Calculated properties

formula; symmetry; system; method; cell volume per atom [Å^3/atom]; experiment
AgTe₃; No. 229; -; LDA; 26.8; AgTe3 (R3m): volume = 28.44 Å³/atom (diffraction)
Sr₃AlNbO₇; No. 107; biaxial ε∥ = +0.5%, (001) plane; MACE-MPA-0 (machine-learned potential); 13.8; -
In₂GaP₃; No. 44; -; PET-MAD-S 1.6 (machine-learned potential); 23.8; -
ordered In₀.₅Ga₀.₅S; No. 160; -; PBE+D3(BJ); 23.7; -